DFT results

iridium zinc germanide (Ir2ZnGe3) in Pn-3m by DFT-r2SCAN => volume 16.9 Å^3/atom
PdPb in P63/mmc by DFT-r2SCAN => volume 22.0 Å^3/atom
LiHgCd2 in Cmcm by DFT-r2SCAN => volume 19.6 Å^3/atom
CrO(OH) in Pmn21 by r2SCAN+rVV10 => volume 7.7 Å^3/atom; vs lab value: volume 7.82 Å³/atom (diffraction)
KGa2I3Br4 in Cm by r2SCAN+rVV10 => volume 37.3 Å^3/atom
CsKCl2F2 in P4/mmm by DFT-r2SCAN => volume 25.9 Å^3/atom
CaGe3Te4 in R3m by r2SCAN+rVV10 => volume 29.3 Å^3/atom
intermetallic NaHoIn6 in P4/mmm by DFT-r2SCAN => volume 24.6 Å^3/atom